Simulation summary

When GePTa<sub>2</sub> in Pc, #7 is calculated with DFT (LDA), the density of states within about 0.4 eV of the Fermi level is 0.590 states/eV per atom.
We ran MS-PBEl on HfN<sub>3</sub>TiW in P-3m1, #164 and found that its density of states within about 0.4 eV of the Fermi level is 0.437 states/eV per atom.
We ran optB86b-vdW on C<sub>2</sub>N<sub>4</sub>NbTa<sub>5</sub> in Amm2, #38 and found that its density of states within about 0.4 eV of the Fermi level is 0.250 states/eV per atom.
When AsGePZn in Cm, #8 is calculated with DFT-PBEsol, the density of states within about 0.4 eV of the Fermi level is 0.104 states/eV per atom.
We ran TM on PdPtS<sub>4</sub> in P2<sub>1</sub>/c, #14 (fixed PtPdSe<sub>4</sub> cell) and found that its density of states within about 0.4 eV of the Fermi level is 0.148 states/eV per atom.
When AgAlSc in Amm2, #38 is calculated with DFT-PBEsol (remark: doubtful: it relaxed to a cell whose proportions differ from the given one's by over 8%), the density of states within about 0.4 eV of the Fermi level is 0.687 states/eV per atom and the highest zone-centre vibration of the computed cell is 306.1 cm⁻¹.
When C<sub>2</sub>STa<sub>3</sub> in P6<sub>3</sub>/mmc, #194 (fixed Ta<sub>3</sub>B<sub>2</sub>S cell) is calculated with DFT-HSE06, the density of states within about 0.4 eV of the Fermi level is 0.352 states/eV per atom.
We ran DFT-HSE06 on CoRu<sub>3</sub>Sn<sub>8</sub> in P422, #89 and found that its density of states within about 0.4 eV of the Fermi level is 0.430 states/eV per atom.
When NiRu<sub>2</sub>W in P4/mmm, #123 is calculated with DFT-HSE06, the density of states within about 0.4 eV of the Fermi level is 0.386 states/eV per atom.
We ran AM05 on HfMoS<sub>8</sub>Sn<sub>2</sub> in C2/m, #12 and found that its density of states within about 0.4 eV of the Fermi level is 0.459 states/eV per atom.
We ran DFT-HSE06 on Al<sub>4</sub>Au<sub>4</sub>LaSc<sub>2</sub>Y in C2/m, #12 (fixed LaYSc<sub>2</sub>Au<sub>4</sub>Ga<sub>4</sub> cell) and found that its density of states within about 0.4 eV of the Fermi level is 0.372 states/eV per atom.
When Sc3HfAl8 in P3m1 is calculated with DFT-HSE06, the density of states within about 0.4 eV of the Fermi level is 0.407 states/eV per atom.
When Au<sub>4</sub>Ba<sub>5</sub>Sr<sub>3</sub> in Cm, #8 is calculated with DFT-PBEsol, the density of states within about 0.4 eV of the Fermi level is 0.814 states/eV per atom, the shear modulus (Hill average) is 6.39 GPa, the Young's modulus (Hill average) is 16.69 GPa, the highest zone-centre vibration of the computed cell is 106.0 cm⁻¹, the Poisson's ratio (Hill average) is 0.305 and the longitudinal speed of sound in a polycrystal is 2.054 km/s.
We ran DFT-r2SCAN on Ba<sub>3</sub>O<sub>9</sub>Sc<sub>2</sub>Zr in P-3m1, #164 (biaxial ε<sub>∥</sub> = +4.5%, (11-20) plane) and found that its density of states within about 0.4 eV of the Fermi level is 0.790 states/eV per atom, its energy relative to the unstrained cell is 41.11 meV/atom and its mean in-plane stress, positive in tension is 9.141 GPa.
We ran DFT-PBEsol on AgAuCu<sub>2</sub>In<sub>4</sub>Ni<sub>2</sub> in Cm, #8 and found that its density of states within about 0.4 eV of the Fermi level is 0.423 states/eV per atom, its shear modulus (Hill average) is 39.38 GPa, its Young's modulus (Hill average) is 105.7 GPa, its highest zone-centre vibration of the computed cell is 240.8 cm⁻¹, its energy of mixing from CuNiAgIn2 and CuNiAuIn2 in the P3m1 structure is 0.503 meV/atom and its Poisson's ratio (Hill average) is 0.342.
When AgAsF<sub>12</sub>Sb in P1, #1 is calculated with DFT (LDA), the density of states within about 0.4 eV of the Fermi level is 0.240 states/eV per atom.
We ran WC on C<sub>2</sub>GeSi<sub>8</sub>Sn in Cm, #8 and found that its density of states within about 0.4 eV of the Fermi level is 0.169 states/eV per atom.
When InSe<sub>4</sub>Ta in P2/c, #13 (+1% [100] uniaxial strain) is calculated with mBEEF, the density of states within about 0.4 eV of the Fermi level is 0.127 states/eV per atom.
We ran DFT-r2SCAN on CGe<sub>2</sub>Si in P3m1, #156 and found that its density of states within about 0.4 eV of the Fermi level is 0.132 states/eV per atom.
We ran DFT-r2SCAN on AlB2-type B<sub>2</sub>Ti and found that its density of states within about 0.4 eV of the Fermi level is 0.128 states/eV per atom, its shear modulus (Hill average) is 267.2 GPa, its Young's modulus (Hill average) is 597.0 GPa, its elastic constant C11 is 678.7 GPa, its elastic constant C12 is 66.77 GPa and its elastic constant C13 is 101.2 GPa. In experiments on it, the shear modulus is 263 GPa, the Young's modulus is 551 GPa (hexagonal, ceramic, hot pressed), the C11 is 690 GPa (single crystal), the C12 is 48 GPa (single crystal, dynamic resonance) and the C13 is 95.25 GPa (single crystal, 300 K).
When Ag<sub>3</sub>Al<sub>3</sub>Ti<sub>2</sub> in Pm, #6 is calculated with DFT (LDA) (remark: doubtful: the cells may differ in a second way, such as a distortion that only some of them made, so their differences needn't come from the stated change), the density of states within about 0.4 eV of the Fermi level is 0.593 states/eV per atom.
When VRhPtZn in I-4m2 is calculated with PBEsol+SOC, the density of states within about 0.4 eV of the Fermi level is 0.889 states/eV per atom, the largest spin moment on one atom is 0.292 μB and the largest orbital moment on one atom, in size is 0.031 μB.
We ran r2SCAN+D3(BJ) on Ba6InGaO10 in I-42m and found that its density of states within about 0.4 eV of the Fermi level is 1.068 states/eV per atom.
We ran DFT-HSE06 on Al<sub>9</sub>Pt<sub>2</sub>Sr in P6/mmm, #191 (fixed SrCo<sub>2</sub>Al<sub>9</sub> cell) and found that its density of states within about 0.4 eV of the Fermi level is 0.277 states/eV per atom.
When Hf<sub>8</sub>S<sub>2</sub>SeTe in Imm2, #44 is calculated with DFT-PBEsol, the density of states within about 0.4 eV of the Fermi level is 0.444 states/eV per atom, the shear modulus (Hill average) is 75.82 GPa, the Young's modulus (Hill average) is 190.2 GPa, the highest zone-centre vibration of the computed cell is 321.6 cm⁻¹, the energy of mixing from Hf4SeS and Hf4TeS in the P-6m2 structure is 13.16 meV/atom and the Poisson's ratio (Hill average) is 0.254.
We ran LDA+SOC on As<sub>2</sub>Fe<sub>2</sub>O<sub>7</sub> in C2/m, #12 (fixed Fe<sub>2</sub>P<sub>2</sub>O<sub>7</sub> cell) and found that its density of states within about 0.4 eV of the Fermi level is 0.572 states/eV per atom, its largest spin moment on one atom is 3.535 μB and its largest orbital moment on one atom, in size is 0.079 μB.
When MgCdGe2Bi3As in P1 is calculated with DFT (LDA), the density of states within about 0.4 eV of the Fermi level is 0.111 states/eV per atom and the energy of mixing from MgCdGe2As4 and MgCdGe2Bi4 in the I-4 structure is 9.818 meV/atom.
When Sr8RuIr3 in Pm-3m is calculated with DFT-r2SCAN, the density of states within about 0.4 eV of the Fermi level is 0.724 states/eV per atom.
When CoTi<sub>4</sub>V in P4/mmm, #123 is calculated with HSEsol, the density of states within about 0.4 eV of the Fermi level is 1.097 states/eV per atom.
When Al<sub>2</sub>B<sub>4</sub>PSb<sub>5</sub> in P3m1, #156 is calculated with DFT-HSE06, the density of states within about 0.4 eV of the Fermi level is 0.085 states/eV per atom.
When C<sub>2</sub>Cr<sub>2</sub>NTa in Amm2, #38 is calculated with r2SCAN+rVV10, the density of states within about 0.4 eV of the Fermi level is 0.324 states/eV per atom.
We ran optB88-vdW on SnTi<sub>3</sub> in Pm-3m, #221 and found that its density of states within about 0.4 eV of the Fermi level is 1.534 states/eV per atom.